Calculations on NbY (#8) with PBE yield a ΔH_f of 0.3 eV per atom.
Calculations on Nb3CS2 (P-3m1) (at 9 GPa) with PET-OMat-S (machine-learned potential) yield an atomic volume of 14 Å³ per atom.
Calculations on FeWP8 (#163) with PBE yield a magnetization M of 0.0 μB per atom.
With r2SCAN, we obtain for HfMoN2 (P-3m1) (+0.8% biaxial strain in the (10-10) plane) an E(ε) − E(0) of 2.886 meV/atom and a mean biaxial stress (tension positive) of 5.205 GPa.
With optB88-vdW, we obtain for TiHfO4 (#5) (biaxially strained by +2% in the (001) plane, cell otherwise fixed) an E(ε) − E(0) of 11.11 meV/atom and a mean biaxial stress (tension positive) of 6.466 GPa.
Calculations on WMnO4 (#65) (magnetic ordering: ferromagnetic) with PBEsol yield a DOS near E_F (about ±0.4 eV) of 0.365 states/eV per atom, a spin polarization around the Fermi energy of 24.60 % and a highest spin magnetic moment among all atomic sites of 3.693 Bohr magnetons. Measurements on WMnO4 (P2/c) find an ordered moment of 4.42 μB (for Mn).
Calculations on PbZnSSe (#160) with AM05 (remark: without LO-TO splitting) yield a highest Γ-point phonon frequency of 217 cm^-1.
With PBEsol, we obtain for GaPbGeH (#156) a DOS near E_F (about ±0.2 eV) of 0.145 states/eV per atom.
Calculations on Sn3HfS7Se (#6) ([100] axis strained uniaxially by +2%) with r2SCAN+rVV10 (remark: doubtful: the gap is so narrow that the bands may be crossed or inverted) yield a calculated E_g^dir of 0.852 eV.
Calculations on Ga3InAsSb3 (#160) with r2SCAN (remark: doubtful) yield a DOS near E_F (about ±0.2 eV) of 0.015 states/eV per atom.
With mBJ, we obtain for WZ InAs a calculated E_gap of 0.7 eV. Measurements on InAs (wurtzite, P63mc) find a band gap of 0.44 eV (nanostructure, 300 K, polarized photocurrent spectroscopy).
Calculations on Li4GeCS6 (#8) with PBE yield a G_VRH of 10.39 GPa, a Hill Young's modulus E_H of 27.42 GPa, a Poisson's ratio (Hill) of 0.320, a polycrystalline longitudinal sound velocity of 4.352 km/s and a polycrystalline transverse sound velocity of 2.241 km/s.
Calculations on GeBi2Sb2Te7 (#156) with HSE06 (remark: doubtful: the step to a band edge, which was taken from another method's bands, may not hold here) yield a calculated E_g^dir of 0.496 eV.
Calculations on cubic BiK3 (#225) with PBEsol yield a calculated E_g^dir of 0.305 eV.
With PBE+D3, we obtain for Sb2Se2Te (R-3m) (remark: without LO-TO splitting) a highest Γ-point phonon frequency of 191 cm^-1.
With PBE0@PBE, we obtain for MgZnGaAl3O8 (R3m) a calculated E_g^dir of 6.554 eV.
Calculations on MgHgCl2Br2 (Cm) with PBE+D3(BJ) yield an atomic volume of 26 Å³ per atom.
With PBE+U, we obtain for AgNiPdEu3 (#11) a magnetization M of 3.6 μB per atom.
With r2SCAN, we obtain for ZnCa5O6 (#187) (biaxial ε_∥ = +1.5%, (0001) plane) a hole eff. mass (directional harmonic avg.) of 3.319 m₀, an E(ε) − E(0) of 3.591 meV/atom and a mean biaxial stress (tension positive) of 2.578 GPa.
With r2SCAN, we obtain for MgZnSi2O6 (C2/c) an atomic volume of 11 Å³ per atom.
With PBEsol, we obtain for dolomite MgCaC2O6 (#148) (biaxial ε_∥ = -2.4%, (0001) plane) a lowest zone-centre optic mode frequency (negative when imaginary) of 127.7 cm^-1, a mean electronic dielectric constant ε_∞ of 2.814, a n_∞ (orientational average) of 1.678 and an extraordinary minus ordinary refractive index of -0.175. Measurements on unstrained MgCaC2O6 (dolomite, R-3) find a refractive index of 1.62 (single average value for birefringent mineral powder) and a size of the birefringence of 0.179 (at 589 nm).
Calculations on GaAl11 (Amm2) with r2SCAN (remark: doubtful: it includes the strain energy of another functional's geometry) yield a ΔH_f of 0.0 eV per atom.
With PBE+D3, we obtain for zinc-blende InP (F-43m) (remark: without LO-TO splitting) a highest Γ-point phonon frequency of 293 cm^-1. As measured, InP (F-43m) has a highest zone-centre phonon of 308.2 cm⁻¹ (zincblende, 4.2 K, quoted from earlier work).
Calculations on Mn3SrO6 (#12) with PBE+U yield an atomic volume of 12 Å³ per atom.